Ca1 O3 Ti1 (space group Pm-3m, cubic) | PET-OMat-S+D3(BJ) (machine-learned potential) | lowest optical phonon at the zone centre (negative if imaginary): -130.3 cm⁻¹
As4 Ga1 In4 P1 (space group I4mm, tetragonal) | PET-OMat-S (machine-learned potential) | formation energy: -0.01 eV per atom
Mo4 Ta1 Ti1 (space group P2/m, monoclinic), biaxially strained by +1.5% in the (001) plane | LAK | computed band gap: 0.00 eV
Ga2O3 (space group R3m), on the lattice of Al2O3 | SevenNet-l3i5+D3(BJ) (machine-learned potential) | lowest optical phonon at the zone centre (negative if imaginary): 133.0 cm⁻¹
O6 Sn2 Ti1 Zr1 (space group Pmm2, orthorhombic), +1.5% uniaxial strain parallel to [010] | DFT (PBEsol) | computed band gap: 1.43 eV
Cd1 Cl2 (space group R-3m, rhombohedral), biaxially strained by +2% in the (0001) plane | PBE+D3(BJ) | strain normal to the (0001) plane: -1.998 %
Fe2 Pt3 (space group I4/mmm, tetragonal) | DFT (PBE) | density: 16.17 g/cm³ | mean distance to the nearest neighbour: 2.670 Å | lattice constant a: 2.739 Å | lattice constant c: 19.09 Å | mean distance from the Pt site to its 12 nearest neighbours: 2.745 Å
TiGeO4 (space group Cmmm), at 7.5 GPa | DFT (PBE) | volume: 10.0 Å³ per atom
Au4N3Cl3 (space group C2) | PBE+D4 | formation energy: 0.74 eV per atom
Hf2 O10 V2 Zr1 (space group R3m, rhombohedral) | DFT (PBEsol) | formation energy: -2.99 eV per atom
Mg4PbSiO8 (space group F-43m) | DFT (PBEsol) | lattice constant a: 8.447 Å | density: 5.075 g/cm³ | mean distance to the nearest neighbour: 1.895 Å | shortest distance from Mg to its first shell of neighbours: 1.997 Å | longest distance from Mg to its first shell of neighbours: 2.191 Å
O4 Ti1 V1 (space group P21/c, monoclinic) | DFT (PBEsol) (remark: doubtful: it includes the strain energy of another functional's geometry) | formation energy: -2.77 eV per atom
Ge1 Sb1 Sc1 Te4, freestanding sheet | HSE06 hybrid DFT (remark: doubtful: the step to a band edge, which was taken from another method's bands, may not hold here) | computed smallest direct gap: 0.608 eV
I6 K3 Sc1 (space group Fm-3m, cubic) | DFT (PBE) | volume: 48.1 Å³ per atom
Ge1 Mg1 N2 (space group P3m1, trigonal), biaxially strained by -2.25% in the (0001) plane | PBE0 | computed smallest direct gap: 2.324 eV [expt.: Ge1 Mg1 N2 (Pna21): band gap = 4.28 eV (film, optical transmittance)]
C1 Cr2 N1 (space group P4/mmm, tetragonal) | r2SCAN meta-GGA (remark: not the ground state) | net magnetic moment: 1.18 μB per atom
Mo2 Se1 Ta2 Te7 (space group Pm, monoclinic), biaxially strained by +1.5% in the (001) plane | r2SCAN+rVV10 | lattice constant a: 6.497 Å | lattice constant b: 3.566 Å | lattice constant c: 13.48 Å | density: 8.129 g/cm³ | mean distance to the nearest neighbour: 2.729 Å | shortest distance from Te to its first shell of neighbours: 2.693 Å
rutile HfO2 | rSCAN | mean electron effective mass: 0.77 electron masses
B1 N4 Sc1 Y2 (space group P2/m, monoclinic) | PET-MAD-S 1.6 (machine-learned potential) | lowest optical phonon at the zone centre (negative if imaginary): -643.3 cm⁻¹
cubic BaZrO3 (space group Pm-3m), started as R3m | DFT (PBE) | shear modulus (Hill average): 91.48 GPa | Young's modulus (Hill average): 227.8 GPa | elastic constant C11: 288.9 GPa | elastic constant C12: 78.87 GPa | elastic constant C44: 83.43 GPa [expt.: shear modulus = 103 GPa (cubic perovskite), Young's modulus = 243 GPa]
Li2 O3 Ti1 (space group C2/c, monoclinic), biaxially strained by -0.8% in the (001) plane | CHGNet 0.3.0 (machine-learned potential) | volume: 8.8 Å³ per atom
C2 N3 V3 Zr2 (space group I4mm, tetragonal), same cell size and shape as Zr2Nb3C2N3 | DFT (PBE) | density of states within about 0.2 eV of the Fermi level: 0.790 states/eV per atom | spin polarisation near the Fermi level: 32.65 %
Hf3Zr2S10, sheet, +1% uniaxial strain along a shortest lattice vector | DFT (PBEsol) | ionization potential: 6.32 eV
Cs2O (space group R-3m), +4.5% shear strain between [0001] and [1-100] | DFT (PBE) | mean distance to the nearest neighbour: 2.881 Å | shortest distance from O to its first shell of neighbours: 2.881 Å | longest distance from O to its first shell of neighbours: 2.881 Å
Eu1 Pb1 Se1 Te1 (space group R3m, rhombohedral), biaxially strained by +1.5% in the (0001) plane | r2SCAN+rVV10 | largest spin moment on one atom: 6.555 μB
Al1 As2 Ga1 (space group P3m1, trigonal) | PBE+D3(BJ) | volume: 23.0 Å³ per atom
C1 Hf2 N4 Zr3 (space group R-3m, rhombohedral), biaxially strained by -0.5% in the (0001) plane | r2SCAN meta-GGA | lattice constant a: 3.225 Å | lattice constant c: 39.84 Å | density: 9.699 g/cm³ | mean distance to the nearest neighbour: 2.281 Å | shortest distance from N to its first shell of neighbours: 2.278 Å | longest distance from N to its first shell of neighbours: 2.302 Å
Ca3 Mn2 O6 (space group R-3c, rhombohedral) | PBE+U | formation energy: -2.75 eV per atom
Re2 Sn1 V1 (space group Ama2, orthorhombic) | DFT (PBEsol) (remark: doubtful: it includes the strain energy of another functional's geometry) | formation energy: 0.25 eV per atom
Ge2 Pd1 Si2 Ti3 (space group Pm, monoclinic) | rev-vdW-DF2 (remark: doubtful: it includes the strain energy of another functional's geometry) | formation energy: -0.39 eV per atom
Ga1 Lu1 Sn1 (space group Imma, orthorhombic), P = 1.5 GPa | MACE-MPA-0 (machine-learned potential) | volume: 22.9 Å³ per atom
Br1 Cl2 Cs3 (space group Immm, orthorhombic), -1.2% uniaxial strain parallel to [100] | r2SCAN meta-GGA | computed band gap: 5.06 eV